Ni2GeSi (P21/m), +2.4% uniaxial strain along [100] | GGA-PBE | density of electronic states g(E) within roughly 0.2 eV on either side of the Fermi level: 0.305 states/eV per atom
V2O3 (R-3m), at 4 GPa | GGA-PBE | cell volume per atom: 16.6 A^3/atom; vs expt.: V2O3 (R-3c) at ambient pressure: volume = 9.86 Å³/atom (diffraction)
ZrP2S6 (Fdd2), at the lattice parameters of TiP2S6 | HSE | computed band-gap energy: 2.96 eV
PbBiO2Cl (Cmcm), +6.75% shear strain between [010] and [001] | GGA-PBE | computed minimum direct band gap: 2.143 eV; vs expt.: PbBiO2Cl (Cmcm): optical gap = 2.45 eV (at an unstated temperature, by diffuse reflectance, on a powder)